Simulation summary

We ran HSE06 on tetragonal YTiMoIr₂ in I4̄m2 and found that its theoretical electronic band gap is 0.00 eV.

When monoclinic F (fluorine) in C2/m is calculated with HSE06+D3(BJ), the electron effective mass m* is 2.01 m0.

When monoclinic La₄As₂SbBi in P2/m (+2.4% uniaxial strain along [100], other dimensions held) is calculated with r²SCAN, the theoretical electronic band gap is 0.00 eV.

We ran PBEsol on trigonal Pb₂CdBeTe₄ in P3m1 (remark: without LO-TO splitting) and found that its maximum zone-center phonon frequency (no LO-TO splitting) is 396 1/cm.

We ran HSE06 on hexagonal Y₃Sc₃RhPbSi in P6̄ (-3.6% biaxial strain in the (0001) plane) (remark: doubtful: the average over energy may be far from the value at the Fermi level itself, and can even change the other way) and found that its D(E) averaged from about 0.2 eV below to about 0.2 eV above E_F is 0.675 states/eV per atom.

When BaSr2Mg3O6 in C2 (+3% shear strain between [100] and [010]) is calculated with EV93, the electron effective mass m* is 0.44 m0.

We ran AM05 on tetragonal ordered CaS₀.₅Se₀.₅ in I4̄2d and found that its theoretical electronic band gap is 3.53 eV.

We ran PBEsol on RuInF6 in R-3m (remark: not the ground state) and found that its theoretical electronic band gap is 0.17 eV.

When K3AlF6 in Fm-3m (-1% biaxial strain in the (001) plane) is calculated with PBEsol, the average volume per atom is 15.4 Å^3/atom.

When monteponite (cadmium(II) oxide) (+2.25% uniaxial strain along [001]) is calculated with PBEsol, the average volume per atom is 13.1 Å^3/atom. Experimentally, unstrained CdO (Fm-3m) has a volume of 12.94 Å³/atom (diffraction).

When Na3AlF6 in I4/mmm is calculated with TPSS, the theoretical electronic band gap is 5.77 eV.

When monoclinic SbAlPAs in Cm is calculated with MACE-MPA-0 (machine-learned potential), the enthalpy of formation is -0.10 eV atom⁻¹.